Crystal	Symmetry	Theory	Volume [Å³ per atom]	experiment
monoclinic GeSeS	P2_1/c, no. 14	r²SCAN+D4	27	-
hexagonal Ba5Sb3	P6_3/mcm, no. 193	r2SCAN meta-GGA	43	-
Hf2CSb	P63/mmc	r²SCAN+rVV10	17	-
tetragonal LiYNiF6	P4_2nm, no. 102	r²SCAN+U	12	-
monoclinic Ti2TaC2	C2/c, no. 15	r2SCAN meta-GGA	12	-
orthorhombic Ag2SnTe2Se	Cmc2_1, no. 36	r²SCAN+rVV10	31	-
hexagonal SiP2O7	P6_3/m, no. 176	r²SCAN+rVV10	11	SiP2O7 (P21/c): volume = 10.88 Å³/atom (diffraction)
hexagonal Sb3OS3	P6_3/m, no. 176	r²SCAN+rVV10	24	-